First-principles data

Q: What does r2SCAN+D3(BJ) give for Sn₂HfS₆ (space group No. 148) (at 1 GPa)?
A: The lattice constant a is 6.317 Å, the lattice constant c is 17.46 Å, the density is 5.021 g/cm³, the mean distance to the nearest neighbour is 2.559 Å, the shortest distance from S to its first shell of neighbours is 2.559 Å and the longest distance from S to its first shell of neighbours is 2.563 Å.

Q: What does DFT-HSE06 give for AuIrSe2 (space group R-3m)?
A: The lattice constant a is 3.761 Å, the lattice constant c is 21.79 Å, the density is 10.21 g/cm³ and the mean distance to the nearest neighbour is 2.439 Å.

Q: What does DFT-r2SCAN give for paramontroseite VO2 (space group Pnma) (-1% biaxial strain in the (001) plane)?
A: The lattice constant a is 9.188 Å, the lattice constant b is 2.807 Å, the lattice constant c is 4.848 Å, the density is 4.406 g/cm³, the mean distance to the nearest neighbour is 1.842 Å and the shortest distance from V to its first shell of neighbours is 1.831 Å.
Experiment gives VO2 (Pnma) a = 9.39, b = 2.93, c = 4.89 Å (diffraction, on the paper's own axes). Experiment gives unstrained VO2 (paramontroseite, orthorhombic, Pnma) a density of 4 g/cm³.

Task: estimate the DFT-r2SCAN result for AlZn₂BaGe (space group No. 44).
Answer: lattice constant a 4.331 Å, lattice constant b 4.459 Å, lattice constant c 11.29 Å, density 5.598 g/cm³ and mean distance to the nearest neighbour 2.766 Å

Q: What does r2SCAN+D3(BJ) give for GeSiC2 (space group P-6m2) (+1% uniaxial strain along [1-100])?
A: The lattice constant a is 3.168 Å, the lattice constant c is 6.989 Å, the density is 3.433 g/cm³, the mean distance to the nearest neighbour is 1.821 Å, the shortest distance from Si to its first shell of neighbours is 1.820 Å and the longest distance from Si to its first shell of neighbours is 1.828 Å.

Task: estimate the DFT-r2SCAN result for ordered W₀.₅Mo₀.₅Rh (space group No. 139).
Answer: lattice constant a 3.864 Å, lattice constant c 7.797 Å, density 13.85 g/cm³ and mean distance to the nearest neighbour 2.733 Å

Task: estimate the DFT-r2SCAN result for LaBiO2Se (space group I4mm).
Answer: lattice constant a 3.961 Å, lattice constant c 12.47 Å, density 7.788 g/cm³, mean distance to the nearest neighbour 2.497 Å and mean distance from La to its 4 nearest neighbours 2.424 Å

Q: What does DFT-PBEsol give for ordered In₀.₅Al₀.₅S (space group No. 5)?
A: The lattice constant a is 10.79 Å, the lattice constant b is 5.806 Å, the lattice constant c is 7.009 Å, the density is 3.362 g/cm³, the mean distance to the nearest neighbour is 2.425 Å and the β of the conventional cell is 112.1 °.

Q: What does DFT-r2SCAN give for YWN3 (space group Pm) (+1.2% biaxial strain in the (001) plane)?
A: The lattice constant a is 4.099 Å, the lattice constant b is 3.666 Å, the lattice constant c is 5.527 Å, the density is 6.740 g/cm³, the mean distance to the nearest neighbour is 1.952 Å and the shortest distance from Y to its first shell of neighbours is 2.283 Å.

Q: What does DFT-r2SCAN give for InSr₃O (space group No. 221)?
A: The lattice constant a is 5.201 Å, the density is 4.646 g/cm³ and the mean distance to the nearest neighbour is 2.816 Å.

Q: What does DFT-r2SCAN give for LuZnPO (space group R-3m)?
A: The lattice constant a is 3.821 Å, the lattice constant c is 29.86 Å, the density is 7.583 g/cm³, the mean distance to the nearest neighbour is 2.269 Å, the shortest distance from P to its first shell of neighbours is 2.343 Å and the longest distance from P to its first shell of neighbours is 2.548 Å.

Q: What does DFT-HSE06 give for SnPb₄S₄Se (space group No. 160)?
A: The lattice constant a is 4.226 Å, the lattice constant c is 51.81 Å, the density is 7.178 g/cm³ and the mean distance to the nearest neighbour is 2.974 Å.

Task: estimate the DFT-r2SCAN result for CaLa2Ir (space group R3m) (at 2 GPa).
Answer: lattice constant a 4.149 Å, lattice constant c 28.20 Å, density 6.046 g/cm³, mean distance to the nearest neighbour 3.111 Å, shortest distance from Ir to its first shell of neighbours 2.834 Å and longest distance from Ir to its first shell of neighbours 2.845 Å

Q: What does DFT-r2SCAN give for Nb₃Ge₅As (space group No. 5)?
A: The lattice constant a is 4.995 Å, the lattice constant b is 8.655 Å, the lattice constant c is 6.760 Å, the density is 8.146 g/cm³, the mean distance to the nearest neighbour is 2.649 Å and the β of the conventional cell is 90.49 °.

Task: estimate the DFT-r2SCAN result for Al6PAs5 (space group C222) (-0.75% biaxial strain in the (001) plane).
Answer: lattice constant a 5.600 Å, lattice constant b 16.80 Å, lattice constant c 5.682 Å, density 3.527 g/cm³, mean distance to the nearest neighbour 2.420 Å and shortest distance from Al to its first shell of neighbours 2.385 Å

Q: What does DFT-r2SCAN give for wurtzite MgTe (space group P63mc) (-2% uniaxial strain along [11-20])?
A: The lattice constant a is 4.584 Å, the lattice constant c is 7.489 Å, the density is 3.757 g/cm³, the mean distance to the nearest neighbour is 2.788 Å, the shortest distance from Mg to its first shell of neighbours is 2.788 Å and the longest distance from Mg to its first shell of neighbours is 2.802 Å.
As measured, unstrained MgTe (P63mc) has a = 4.54, c = 7.395 Å. As measured, unstrained MgTe (wurtzite, P63mc) has a density of 3.86 g/cm³ (calculated density).

Q: What does DFT-PBEsol give for Co4Ga3Ge (space group P4/mmm)?
A: The lattice constant a is 2.846 Å, the lattice constant c is 11.44 Å, the density is 9.278 g/cm³ and the mean distance to the nearest neighbour is 2.455 Å.

Task: estimate the DFT-r2SCAN result for Cr3Si-type Nb₃Sb (at 2 GPa).
Answer: lattice constant a 5.259 Å, density 9.145 g/cm³, mean distance to the nearest neighbour 2.707 Å, shortest distance from Nb to its first shell of neighbours 2.629 Å, longest distance from Nb to its first shell of neighbours 3.220 Å and change in volume -1.076 %
In the lab, Nb3Sb (β-W, Pm-3n) at ambient pressure shows a = 5.264 Å and a density of 9.126 g/cm³.

Task: estimate the DFT-r2SCAN result for GaAlP2 (space group P-4m2) (-0.5% biaxial strain in the (001) plane).
Answer: lattice constant a 3.845 Å, lattice constant c 5.483 Å, density 3.251 g/cm³, mean distance to the nearest neighbour 2.361 Å, shortest distance from Ga to its first shell of neighbours 2.362 Å and longest distance from Ga to its first shell of neighbours 2.362 Å

Q: What does DFT-r2SCAN give for B20 manganese monogermanide (at 10 GPa)?
A: The lattice constant a is 4.661 Å, the density is 8.367 g/cm³, the mean distance to the nearest neighbour is 2.382 Å, the shortest distance from Ge to its first shell of neighbours is 2.382 Å, the longest distance from Ge to its first shell of neighbours is 2.885 Å and the change in volume is -8.436 %.
In the lab, MnGe (cubic B20, P213) at ambient pressure shows a = 4.78 Å (1.8 K, neutron powder diffraction).

Q: What does DFT-r2SCAN give for ZnSnAsSb (space group Cc)?
A: The lattice constant a is 8.616 Å, the lattice constant b is 8.617 Å, the lattice constant c is 7.453 Å, the density is 5.591 g/cm³, the mean distance to the nearest neighbour is 2.555 Å and the β of the conventional cell is 125.2 °.

Task: estimate the DFT-r2SCAN result for Ni₂LaAs₂ (space group No. 69).
Answer: lattice constant a 5.827 Å, lattice constant b 5.830 Å, lattice constant c 10.18 Å, density 7.798 g/cm³, mean distance to the nearest neighbour 2.533 Å and mean distance from Ni to its 4 nearest neighbours 2.358 Å

Q: What does r2SCAN+D3(BJ) give for SiSTe (space group No. 166) (+0.75% equibiaxial strain in (0001))?
A: The lattice constant a is 3.540 Å, the lattice constant c is 37.83 Å, the density is 4.558 g/cm³, the mean distance to the nearest neighbour is 2.481 Å, the shortest distance from Si to its first shell of neighbours is 2.391 Å and the longest distance from Si to its first shell of neighbours is 2.391 Å.

Q: What does DFT-r2SCAN give for AlB₃P₂As₂ (space group No. 156) (+2% equibiaxial strain in (0001))?
A: The lattice constant a is 3.473 Å, the lattice constant c is 11.61 Å, the density is 3.712 g/cm³, the mean distance to the nearest neighbour is 2.068 Å, the shortest distance from B to its first shell of neighbours is 1.985 Å and the longest distance from B to its first shell of neighbours is 2.126 Å.